Simulation summary

With r²SCAN, we obtain for the (0 1 0) surface of GaPt3Fe [C2/c, No. 15] (7.2 Å film) a surface energy γ of 2.0 J m⁻².
Calculations on Ni substituting for Al in chalcopyrite AgAlS2 [I-42d] (1 in 10) with r2SCAN+rVV10 yield a net μ_spin per cell of 3 μB and a maximum local spin moment of 1.497 μB.
Calculations on the (1 0 0) surface of Al2Mn3B2 [Cmmm, No. 65] (5.7 Å film) with GGA-PBEsol (remark: doubtful: the cells may differ in a second way, such as a distortion that only some of them made, so their differences needn't come from the stated change) yield a surface energy γ of 3.0 J m⁻².
Calculations on La2Sc2BiSb [I4mm] with SevenNet-0 (machine-learned potential) yield a bulk modulus B of 57 GPa.
As measured, AlSb (F-43m) has a volume of 28.86 Å³/atom (diffraction). Calculations on zinc-blende aluminum antimonide with PET-MAD-S 1.6 (machine-learned potential) yield a volume of 30 Å³ per atom.
Calculations on the (11-20) surface of CoNi3Cu2 [P3m1] (4.9 Å film) with r²SCAN yield a net spin moment of 0.7 Bohr magnetons per atom.
With r2SCAN+D3(BJ), we obtain for NbTaCSe2 [P3m1, No. 156] a volume of 17 Å³ per atom.
Calculations on the (1 0 0) surface of Bi2PdLa [P4/nmm, No. 129] (9.3 Å film) with HSE yield a vacuum work function of 3.8 eV.
With r²SCAN, we obtain for the (0 0 1) surface of manganese hexafluorotitanate [Fm-3m, No. 225] (11.9 Å film) a net spin moment of 0.6 Bohr magnetons per atom.
With TASK, we obtain for Cl substituting for P in MgPt5P [P4/mmm] (1 in 4) a density of states N(E) averaged over approximately E_F ± 0.4 eV of 0.388 states/eV per atom.
Experimentally, SnS2 (P-3m1) has a formation enthalpy of -167.4 kJ/mol (298 K). Calculations on tin disulfide [Fd-3m, No. 227] with HSE yield a ΔH_f of -0.4 eV per atom.
With SOGGA, we obtain for Al_Ni in L10 PtNi [P4/mmm, No. 123] (1 in 16) (remark: doubtful: it includes the strain energy of another functional's geometry) a ΔE_sub of -2.3 eV.
With r²SCAN, we obtain for the (10-10) surface of Ni3MnMg2 [P63/mmc, No. 194] (12.7 Å film) a net spin moment of 0.7 Bohr magnetons per atom.
Calculations on ordered Cs0.5Rb1.5Li2SiO4 [P1, No. 1] with r²SCAN yield a computed band gap E_g of 4.9 eV.
With SOGGA, we obtain for Va_C⁰ (next to 3 Si and 1 Sn) in ordered SnSi2.5Ge2.5C [P1, No. 1] (28-atom cell) a density of states N(E) averaged over approximately E_F ± 0.4 eV of 0.219 states/eV per atom.
With HSE, we obtain for a neutral In-on-Br antisite (4-fold site) in SrInClBr2 [P21/m] (30-atom cell) (remark: doubtful: the cell, or its vacuum, may be too small for this result) an average outward displacement of the defect's nearest neighbors of 0.275 Å and a maximum change in position of a host atom of 2.260 Å.
Calculations on the (100) surface of HfSeTe [F-43m] (9.7 Å film) with r²SCAN yield a conduction band minimum below the vacuum level of 5.0 eV.
With r2SCAN+D3(BJ)-ATM, we obtain for the (0 0 1) surface of NbVO4 [I41/a, No. 88] (12.6 Å film) an ionization potential of 4.9 eV.
Calculations on the (0 1 0) surface of SnAg5Se6 [C2/m, No. 12] (5.8 Å film) with DFT-LDA yield a density of states N(E) averaged over approximately E_F ± 0.2 eV of 0.506 states/eV per atom.
Calculations on Cs2MgCdSb2 [P-4m2] with GGA-PBEsol yield an elastic modulus C44 of 6.87 GPa, a Poisson's ratio (Voigt–Reuss–Hill average) of 0.254, a polycrystalline P-wave velocity of 2.605 km s⁻¹, a polycrystalline transverse sound velocity of 1.496 km s⁻¹ and a Debye temperature from elastic constants of 150.9 K.
With HSE, we obtain for the (1 0 0) surface of Sn3IrCa [I4mm, No. 107] (9.5 Å film) a density of states N(E) averaged over approximately E_F ± 0.2 eV of 0.393 states/eV per atom.
Calculations on the (1 0 0) surface of PdFeYSi2 [I-4m2, No. 119] (9.9 Å film) with HISS (remark: doubtful: it includes the strain energy of another functional's geometry) yield a surface energy γ of 0.8 J m⁻².
With SCAN+rVV10, we obtain for the (10-10) surface of Pt3SrSi2 [P63/mmc, No. 194] (7.2 Å film) a density of states N(E) averaged over approximately E_F ± 0.2 eV of 0.459 states/eV per atom.
Calculations on Hg2AgCu3Si2S8 [P1, No. 1] with GGA-PBEsol yield a ΔH_f of -0.4 eV per atom.
Calculations on Re_Al in B2 ruthenium aluminide [Pm-3m, No. 221] (1 in 16) with optB88-vdW yield a density of states N(E) averaged over approximately E_F ± 0.4 eV of 0.669 states/eV per atom.
With SevenNet-l3i5 (machine-learned potential), we obtain for He_i⁰ in VTi2B2 [P4/mbm, No. 127] (30-atom cell, from the pure elements) (remark: doubtful) a formation energy of 2.4 eV.
Calculations on Mo_Nb (site 3 of 3) in Nb5Ta7 [Cmmm, No. 65] (1 in 10) with HSE yield a density of states N(E) averaged over approximately E_F ± 0.4 eV of 1.087 states/eV per atom.
With GGA-PBEsol, we obtain for Sb_In⁰ in In2Ti5Sb [I4/mmm, No. 139] (32-atom cell, from the pure elements) a formation energy of -0.3 eV.
With GGA-PBEsol, we obtain for B_C in Si5C [P2/m, No. 10] (1 in 4) a density of states N(E) averaged over approximately E_F ± 0.4 eV of 0.155 states/eV per atom.
With HSE, we obtain for Sb_Si in Ti6Ge2Si [P31m, No. 157] (1 in 6) a density of states N(E) averaged over approximately E_F ± 0.4 eV of 0.437 states/eV per atom.
Calculations on the (1 0 0) surface of ordered Zr0.5Ti0.5Ge0.5Si1.5 [C2, No. 5] (6.5 Å film) with MACE-MPA-0 (machine-learned potential) yield a surface energy γ of 1.5 J m⁻².
With HSE06+D3, we obtain for a two-dimensional structure of Sb6STe8 [Cm, No. 8] (2 layers) an energy of cleavage of 0.3 J m⁻².